Compound & Symmetry & Case & Method & Remark & Result & measured \\
\hline
(11-20)-oriented SnSi3C4 surface & #156 & slab thickness = 8.0 Å & PET-MAD-S 1.6 (machine-learned potential) & - & surface energy 2.16 J/m² & - \\
SnGe5N8 & #6 & neutral Cu at an interstitial site, 28 atoms per supercell, pure elements as reference & r2SCAN & - & formation energy 2.48 eV & - \\
(010)-oriented LiAg2Br3 surface & #65 & slab thickness = 8.4 Å & HSE06 & - & ionization potential 5.78 eV & - \\
Hg3S2Te & #5 & - & PBE+D3(BJ) & - & lattice constant a 7.683 Å; lattice constant b 4.226 Å; lattice constant c 9.697 Å & - \\
Pb2SeTe & P-1 & - & LDA & - & calculated widest gap near the Fermi level 0.234 eV; calculated gap between filled and empty levels 0.234 eV & PbSe0.5Te0.5 (alloy, Fm-3m): band gap = 0.3 eV (300 K, optical gap) \\
HfSnSeS3 & #12 & - & revPBE & doubtful: it includes the strain energy of another functional's geometry & energy of mixing from Sn2SeS3 and Hf2SeS3 in the P-3m1 structure 44.35 meV/atom & - \\
Ga3Sn & #8 & - & PBE & without LO-TO splitting & highest zone-center phonon frequency 211 cm⁻¹ & - \\
osmium disulfide (OsS2) & #58 & (100) surface, slab thickness = 18.0 Å & PET-MAD-S 1.6 (machine-learned potential) & - & surface energy 2.08 J/m² & - \\
Ga4Te3Se & #164 & Te-site Sb (site 3 of 3), sublattice concentration 1/18 & r²SCAN+D3(BJ) & doubtful & substitution energy 1.24 eV & - \\
HfO2 & - & (010) film, about 8 Å thick, with W for the outermost Hf & PBEsol & - & electron affinity 3.98 eV & - \\
SnGe & #156 & - & PBEsol & - & density of states within about 0.4 eV of the Fermi level 0.148 states/eV per atom & - \\
NaTl-type LiZn & Fd-3m & - & LDA & - & density of states within about 0.4 eV of the Fermi level 0.290 states/eV per atom & - \\
YLuNi2Sb2 & #115 & - & PBEsol & - & volume 20.1 Å³ per atom & - \\
WMoS4 & #187 & W-site Sb, sublattice concentration 1/4 & r²SCAN+rVV10 & doubtful: it includes the strain energy of another functional's geometry & substitution energy 5.68 eV & - \\
In3GaAl2N6 & Cm & - & r2SCAN & - & hole mass (harmonic mean over directions) 0.493 m_e & - \\
(100)-oriented TiNbO4 surface & #65 & slab thickness = 9.9 Å & vdW-DF-cx & - & density of states within about 0.2 eV of the Fermi level 0.432 states/eV per atom & - \\